Calculated properties

crystal; space group; case; experimental value; method; remark; result
NiPt2; Cmmm; -; -; r2SCAN; -; magnetization M 0.5 μB/atom
AgCd2GaS4; Pmn21; under biaxial strain of -3% in the (001) plane; -; PBEsol+D3(BJ); -; directionally averaged hole effective mass (harmonic mean) 0.398 m₀
α-tin(II) oxide; -; +2.4% uniaxial deformation along [110]; -; LDA; -; "electronic DOS in a window of about ±0.2 eV centered on the Fermi energy 0.062 states/eV per atom; E_strained − E_unstrained 5.339 meV per atom; longitudinal stress in uniaxial tension (+) or compression (−) 4.302 GPa"
Si3H10Cl2N2O4; P-1; -; -; LDA; doubtful; directionally averaged hole effective mass (harmonic mean) 4.164 m₀
CaSc2O4 (calcium scandium oxide); Pnma; pressurized to 5 GPa; -; BEEF-vdW; -; computed band gap 3.6 eV
CsInAs; C2/m; -; -; TM; -; volume 35 A^3/atom
ordered ZnS0.25Se0.5Te0.25; C222; -; -; PET-OMat-S (machine-learned potential); -; frequency of the lowest Γ-point optical mode (negative values denote imaginary frequencies) 53.81 cm⁻¹
Cs2InBiBr6; Fm-3m; -; -; r2SCAN; -; conduction-band effective mass 0.16 m₀
Ti4CoSe8; C2/m; in the unit cell of Ti4CoS8; -; PBEsol; -; electronic DOS in a window of about ±0.4 eV centered on the Fermi energy 0.463 states/eV per atom
Hf3Co; Cmcm; -; -; r2SCAN; -; "unit cell dimension a 3.221 angstrom; b lattice parameter 10.81 angstrom; cell parameter along the c axis 8.780 angstrom; crystallographic density Dx 12.91 g/cc; ⟨dNN⟩ 2.557 angstrom"
MgRuIn; Amm2; under biaxial strain of -1.2% in the (001) plane; -; HSE06; doubtful: the average over energy may be far from the value at the Fermi level itself, and can even change the other way; electronic DOS in a window of about ±0.2 eV centered on the Fermi energy 0.286 states/eV per atom
In4Ga2AlP7; R3m; +1% uniaxial deformation along [1-100]; -; HSE06; -; computed Eg (direct) 1.522 eV
Sc2MnGa; P4/mmm; -; -; PBEsol; -; "vL (polycrystal) 5.272 km s⁻¹; polycrystalline shear wave velocity 2.883 km s⁻¹; Debye temperature from elastic constants 372.7 K"
CuNCO; Pm; -; -; GW (G0W0@HSE06); -; "threshold energy for strong absorption (10 per micrometer) 2.888 eV; 589 nm reflectivity 19.85 %; index of refraction at 589 nm 2.607; optical extinction coefficient at a wavelength of 589 nm 0.000; index of refraction at 193 nm 2.124; optical extinction coefficient at a wavelength of 193 nm 1.393"
ordered InP0.375Sb0.625; Cm; ordered, space group Cm, 54% unlike pairs; -; PET-OMat-S (machine-learned potential); -; volume 32 A^3/atom
ordered SnS1.2Te0.8; P3m1; under biaxial strain of -1.6% in the (0001) plane; -; r2SCAN+D3(BJ); -; volume 26 A^3/atom
ordered In0.5Ga0.5BP2; P1; -; -; PBEsol; -; volume 17 A^3/atom
TiCo4Ir3; I4/mmm; pressurized to 9 GPa; -; mBEEF; doubtful: it relaxed to a cell whose proportions differ from the given one's by over 8%; magnetization M 1.1 μB/atom
Ag2Cr2O7; C2/m; -; -; r2SCAN; doubtful; conduction-band effective mass 1.28 m₀
Ag3TaSSe3; R3m; -; -; PET-OMat-S (machine-learned potential); without LO-TO splitting; maximum zone-center phonon frequency (no LO-TO splitting) 371 cm⁻¹
Cr2NiPt5; I4/mmm; -; -; LDA; -; magnetization M 0.6 μB/atom
HgPbF6; R-3; -; -; PBEsol; -; volume 16 A^3/atom
Hf5Os4Co; P4/mmm; -; -; PBEsol; -; "unit cell dimension a 3.218 angstrom; cell parameter along the c axis 15.88 angstrom; crystallographic density Dx 17.29 g/cc; ⟨dNN⟩ 2.766 angstrom; smallest first-neighbour distance of cobalt 2.729 angstrom; longest Co bond length in the first coordination shell 2.729 angstrom"
Fe10Si; C2/m; no spin; -; r2SCAN; doubtful: the cells may differ in a second way, such as a distortion that only some of them made, so their differences needn't come from the stated change; "electronic DOS in a window of about ±0.4 eV centered on the Fermi energy 1.406 states/eV per atom; E − EFM (reference started ferromagnetic) 854.1 meV per Fe atom"
CsCrS2; Immm; ferromagnetic (001) sheets with alternating magnetization; -; PBEsol; -; magnetization M 0.0 μB/atom
tetragonal strontium titanium oxide; I4/mcm; pressurized to 3 GPa; SrTiO3 (I4/mcm) at ambient pressure: volume = 11.84 Å³/atom (diffraction); PBEsol; -; volume 12 A^3/atom
FeRhPd2; P4/mmm; in the unit cell of FeRhNi2; -; PBEsol+DMFT; -; "highest long-lived on-site d-electron moment in the paramagnetic (PM) phase 2.522 Bohr magnetons; maximum instantaneous local moment of a d shell 2.768 Bohr magnetons"
ordered Rb1.5K0.5ZnPb; Pm; under biaxial strain of -2.25% in the (001) plane; -; WC; doubtful: the gap is so narrow that the bands may be crossed or inverted; computed Eg (direct) 0.291 eV
La2Pt3Hg3; Amm2; under biaxial strain of -0.8% in the (001) plane; -; r2SCAN; -; volume 23 A^3/atom
YScGa6; P4/mmm; -; -; mBEEF; doubtful: it includes the strain energy of another functional's geometry; ΔEf -0.6 eV/atom
Mg2RuFeO6; R3; ordered, space group R3, 77% unlike pairs; -; MGGAC; -; computed band gap 0.2 eV
Ni (nickel); R-3m; -; Ni (fcc, Fm-3m): bulk modulus = 188 GPa (0 K); EAM (force field); -; incompressibility 164 GPa